[PET-OMat-S (machine-learned potential)] rock-salt indium nitride (Fm-3m, #225), constrained to the ScN lattice: compression modulus = 258 GPa; vs experiment: unstrained InN (Fm-3m): bulk modulus 170 GPa